In the lab, unstrained CaCd2P2 (P-3m1) shows a band gap of 1.58 eV (powder, photoluminescence). We ran PBE0@PBE on CaCd$_2$P$_2$ in No. 164 (under biaxial strain of +2% in the (0001) plane, other dimensions fixed) and found that its theoretical band gap is 2.05 eV.
We ran PBEsol+D3 on Ag2BrI in P4/mmm and found that its shear modulus (Hill average) is 13.30 GPa, its Young's modulus (Hill average) is 37.33 GPa, its elastic constant C11 is 82.62 GPa, its elastic constant C12 is 70.21 GPa and its elastic constant C13 is 38.25 GPa.